NbReSTe3 (P3m1)
functional: r2SCAN+rVV10
D_calc: 7.905 g/cm3
avg. NN distance r_NN: 2.649 Å
unit-cell edge length a: 3.553 Å
c lattice constant: 13.34 Å
⟨d⟩ from the Nb site to its 6 NNs: 2.777 Å

Cr2NiO3 (P-3m1)
functional: DFT (PBE)
D_calc: 5.898 g/cm3
avg. NN distance r_NN: 2.099 Å
unit-cell edge length a: 3.083 Å
c lattice constant: 7.203 Å
⟨d⟩ from the Cr site to its 6 NNs: 2.099 Å

Ba2LaCu2VO8 (P4/mmm)
functional: r2SCAN meta-GGA
D_calc: 6.614 g/cm3
avg. NN distance r_NN: 2.088 Å
unit-cell edge length a: 3.911 Å
c lattice constant: 11.81 Å
⟨d⟩ from the V site to its 6 NNs: 1.910 Å

CdZrSb2 (R3m)
functional: DFT (PBEsol)
D_calc: 7.022 g/cm3
avg. NN distance r_NN: 2.820 Å
unit-cell edge length a: 4.591 Å
c lattice constant: 17.38 Å
⟨d⟩ from the Zr site to its 7 NNs: 3.043 Å

MgGeO2 (P4mm)
functional: rev-vdW-DF2
D_calc: 3.495 g/cm3
avg. NN distance r_NN: 2.037 Å
unit-cell edge length a: 3.871 Å
c lattice constant: 12.27 Å
⟨d⟩ from the Ge site to its 4 NNs: 2.148 Å

Hg2Cd intermetallic (I4/mmm)
functional: DFT (PBE)
D_calc: 11.00 g/cm3
avg. NN distance r_NN: 3.207 Å
unit-cell edge length a: 3.207 Å
c lattice constant: 15.07 Å
⟨d⟩ from the Hg site to its 12 NNs: 3.338 Å
experiment: a = 3.965, c = 8.607 Å (C11b)

La4N2Se3 (Pnnm)
functional: DFT (PBE)
D_calc: 5.755 g/cm3
avg. NN distance r_NN: 2.626 Å
unit-cell edge length a: 7.196 Å
lattice constant b: 15.94 Å
c lattice constant: 4.127 Å
Se-site bond distance averaged over the first neighbor shell: 3.111 Å

barium oxide BaO (P4/nmm)
functional: r2SCAN+D3(BJ)
D_calc: 6.388 g/cm3
avg. NN distance r_NN: 2.579 Å
⟨d⟩ from the Ba site to its 4 NNs: 2.579 Å
experiment: BaO (halite type, Fm-3m): density = 6.02 g/cm³

cadmium gallium sulfide CdGa2S4 (I-4)
functional: DFT-LDA
D_calc: 4.221 g/cm3
avg. NN distance r_NN: 2.301 Å
unit-cell edge length a: 5.439 Å
c lattice constant: 10.11 Å
⟨d⟩ from the Ga site to its 4 NNs: 2.269 Å
experiment: density = 4.03 g/cm³ (defect chalcopyrite), a = 5.577, c = 10.08 Å (thiogallate)

bismuth yttrium aluminum oxide Bi2YAlO6 (P4/mmm)
functional: DFT (PBEsol)
D_calc: 7.934 g/cm3
avg. NN distance r_NN: 2.099 Å
unit-cell edge length a: 4.099 Å
c lattice constant: 7.847 Å
⟨d⟩ from the Y site to its 6 NNs: 2.089 Å

Lu2ScTl9 (P-3m1)
functional: DFT (PBE)
D_calc: 11.65 g/cm3
avg. NN distance r_NN: 3.328 Å
unit-cell edge length a: 6.685 Å
c lattice constant: 8.226 Å
⟨d⟩ from the Tl site to its 12 NNs: 3.348 Å

WRe (R-3m), at 16 GPa
functional: DFT (PBE)
D_calc: 20.56 g/cm3
avg. NN distance r_NN: 2.763 Å
smallest separation between any tungsten atom and another atom: 2.763 Å

vanadium indium carbide V2InC (P63/mmc)
functional: DFT (PBEsol)
D_calc: 7.313 g/cm3
avg. NN distance r_NN: 2.235 Å
unit-cell edge length a: 2.987 Å
c lattice constant: 13.44 Å
⟨d⟩ from the V site to its 3 NNs: 2.018 Å

Li2SbNbO6 (R3)
functional: DFT (PBEsol)
D_calc: 5.168 g/cm3
avg. NN distance r_NN: 1.963 Å
unit-cell edge length a: 5.138 Å
c lattice constant: 13.69 Å
⟨d⟩ from the Sb site to its 6 NNs: 1.991 Å

scandium gallium nitride Sc5GaN6 (C2/m)
functional: r2SCAN meta-GGA
D_calc: 4.692 g/cm3
avg. NN distance r_NN: 2.216 Å
unit-cell edge length a: 13.82 Å
lattice constant b: 3.164 Å
c lattice constant: 6.296 Å
conventional-cell β: 103.2 degrees

lithium nickel copper oxide Li2NiCuO4 (Imma)
functional: DFT (PBEsol)
D_calc: 4.812 g/cm3
avg. NN distance r_NN: 1.942 Å
unit-cell edge length a: 5.508 Å
lattice constant b: 5.577 Å
c lattice constant: 8.991 Å
smallest separation between any nickel atom and another atom: 1.902 Å

rutile-type CuF2 (P42/mnm)
functional: DFT (PBEsol)
D_calc: 5.022 g/cm3
avg. NN distance r_NN: 1.934 Å
unit-cell edge length a: 4.585 Å
c lattice constant: 3.194 Å
⟨d⟩ from the Cu site to its 6 NNs: 2.021 Å
experiment: CuF2 (P21/c): density = 4.85 g/cm³

titanium molybdenum nitride TiMoN2 (R-3m)
functional: DFT (PBE)
D_calc: 7.251 g/cm3
avg. NN distance r_NN: 2.122 Å
unit-cell edge length a: 3.007 Å
c lattice constant: 15.07 Å
⟨d⟩ from the Ti site to its 6 NNs: 2.100 Å

DyFePt4 intermetallic (P-6m2)
functional: DFT (PBEsol)
D_calc: 16.06 g/cm3
avg. NN distance r_NN: 2.684 Å
unit-cell edge length a: 5.283 Å
c lattice constant: 4.272 Å
Pt-site bond distance averaged over the first neighbor shell: 2.634 Å

magnesium titanium oxide MgTiO3 (P4mm)
functional: DFT (PBE)
D_calc: 3.084 g/cm3
avg. NN distance r_NN: 1.887 Å
unit-cell edge length a: 3.727 Å
c lattice constant: 4.657 Å
⟨d⟩ from the Mg site to its 12 NNs: 2.695 Å
experiment: MgTiO3 (R-3): density = 3.85 g/cm³

diaspore-type HScO2
functional: DFT (PBEsol)
D_calc: 3.349 g/cm3
avg. NN distance r_NN: 1.431 Å
unit-cell edge length a: 10.22 Å
lattice constant b: 3.201 Å
c lattice constant: 4.727 Å
⟨d⟩ from the Sc site to its 6 NNs: 2.121 Å
experiment: HScO2 (orthorhombic, Cmcm): density = 3020 kg/m³

PbSiAs2 (R3m)
functional: PBE+D3(BJ)
D_calc: 5.692 g/cm3
avg. NN distance r_NN: 2.461 Å
unit-cell edge length a: 3.866 Å
c lattice constant: 26.04 Å
⟨d⟩ from the Si site to its 4 NNs: 2.426 Å

PbSiCSn (P3m1)
functional: r2SCAN meta-GGA
D_calc: 7.029 g/cm3
avg. NN distance r_NN: 2.326 Å
unit-cell edge length a: 3.347 Å
c lattice constant: 26.75 Å
⟨d⟩ from the Pb site to its 4 NNs: 3.266 Å

B-V2O5 (C2/c)
functional: DFT (PBEsol)
D_calc: 4.261 g/cm3
avg. NN distance r_NN: 1.702 Å
unit-cell edge length a: 11.88 Å
lattice constant b: 4.642 Å
c lattice constant: 5.294 Å
conventional-cell β: 103.7 degrees
experiment: a = 11.964, b = 4.699, c = 5.325 Å (powder, on the paper's own axes); V2O5 (rhombic, Pmmn): density = 3.357 g/cm³ (291 K)

potassium aluminum titanium oxide KAlTi2O6 (Amm2)
functional: DFT (PBEsol)
D_calc: 2.684 g/cm3
avg. NN distance r_NN: 1.859 Å
unit-cell edge length a: 6.849 Å
lattice constant b: 5.476 Å
c lattice constant: 8.505 Å
⟨d⟩ from the Ti site to its 4 NNs: 1.838 Å

ZrTa2C3 (C2/m), C2/m order
functional: DFT (PBE)
D_calc: 11.52 g/cm3
avg. NN distance r_NN: 2.252 Å
unit-cell edge length a: 5.567 Å
lattice constant b: 9.636 Å
c lattice constant: 5.576 Å
conventional-cell β: 109.5 degrees

PbZnSeTe (R3m)
functional: PBE+D3(BJ)
D_calc: 6.326 g/cm3
avg. NN distance r_NN: 2.700 Å
unit-cell edge length a: 4.282 Å
⟨d⟩ from the Zn site to its 4 NNs: 2.640 Å

Cs3NiF5 (P4/mbm)
functional: r2SCAN meta-GGA
D_calc: 4.613 g/cm3
avg. NN distance r_NN: 2.327 Å
unit-cell edge length a: 7.839 Å
c lattice constant: 6.471 Å
⟨d⟩ from the Ni site to its 4 NNs: 1.814 Å

indium gallium scandium arsenide In2GaScAs4 (P3m1)
functional: DFT (PBEsol)
D_calc: 4.990 g/cm3
avg. NN distance r_NN: 2.565 Å
unit-cell edge length a: 4.214 Å
c lattice constant: 13.94 Å
⟨d⟩ from the As site to its 4 NNs: 2.593 Å

Ga2NP (R3m)
functional: DFT (PBE)
D_calc: 4.737 g/cm3
avg. NN distance r_NN: 2.089 Å
unit-cell edge length a: 3.561 Å
c lattice constant: 17.66 Å
Ga-site bond distance averaged over the first neighbor shell: 2.149 Å

palladium rhodium oxide PdRh2O4 (Fd-3m)
functional: DFT (PBEsol)
D_calc: 7.650 g/cm3
avg. NN distance r_NN: 2.042 Å
unit-cell edge length a: 8.677 Å
⟨d⟩ from the Pd site to its 4 NNs: 2.152 Å

iridium nickel silicide IrNiSi (F-43m)
functional: DFT-LDA
D_calc: 11.44 g/cm3
avg. NN distance r_NN: 2.360 Å
unit-cell edge length a: 5.451 Å
⟨d⟩ from the Ir site to its 4 NNs: 2.360 Å